Calculations on La3Cu3Sb4 (I-43d) with DFT-PBEsol yield a mean atomic volume of 23.2 A^3/atom. Calculations on Pt7In (Fm-3m) with DFT-PBEsol yield a mean atomic volume of 15.4 A^3/atom. Calculations on Sc3YN2 (P6_3/mmc) with PET-OMat-S (machine-learned potential) yield a mean atomic volume of 16.9 A^3/atom. With MS1, we obtain for Sc6MoO12 (R-3) a mean atomic volume of 11.6 A^3/atom. Calculations on Cu3AuLi6 (C2) with DFT-PBEsol yield a mean atomic volume of 13.5 A^3/atom. Calculations on TiCrAl6 (P4/mmm) with TM yield a mean atomic volume of 14.8 A^3/atom. With DFT-PBEsol, we obtain for Sb2S3 (R-3c) a mean atomic volume of 26.0 A^3/atom. When Sb2S3 (Pnma) is measured, the volume is 24.33 Å³/atom (225 K, diffraction). With DFT (r2SCAN), we obtain for Al2In2NPAs2 (Aem2) a mean atomic volume of 21.2 A^3/atom. With PET-MAD-S 1.6+D3(BJ) (machine-learned potential), we obtain for chalcopyrite LiGaSe2 a mean atomic volume of 22.9 A^3/atom. Experimentally, LiGaSe2 (Pna21) has a volume of 22.98 Å³/atom (diffraction). With DFT-PBEsol, we obtain for LiAgPb2Te2F2 (P-4m2) a mean atomic volume of 21.6 A^3/atom. With DFT (r2SCAN), we obtain for LaCuO3 (R-3c) (+1% (0001) biaxial strain) a mean atomic volume of 11.6 A^3/atom. In experiments on unstrained LaCuO3 (R-3c), the volume is 11.54 Å³/atom (diffraction). With DFT-PBEsol, we obtain for Sc5RhPd4 (P4/mmm) (+1% (100) biaxial strain) a mean atomic volume of 17.4 A^3/atom. With HISS, we obtain for Y5Ti3N8 (R-3m) a mean atomic volume of 12.2 A^3/atom. With hybrid DFT (HSE06), we obtain for CoCuO4 (I4_1md) (at a pressure of 16 GPa) (remark: doubtful) a mean atomic volume of 8.3 A^3/atom. Calculations on Pb7S3SeTe3 (R3m) (-4.5% (10-10) biaxial strain) with SevenNet-0 (machine-learned potential) yield a mean atomic volume of 29.8 A^3/atom. With PET-OMat-S (machine-learned potential), we obtain for NaMnO2 (P2/c) (under uniaxial strain of -0.75% in the [001] direction) a mean atomic volume of 11.3 A^3/atom. In experiments on unstrained NaMnO2 (C2/m), the volume is 10.70 Å³/atom (diffraction).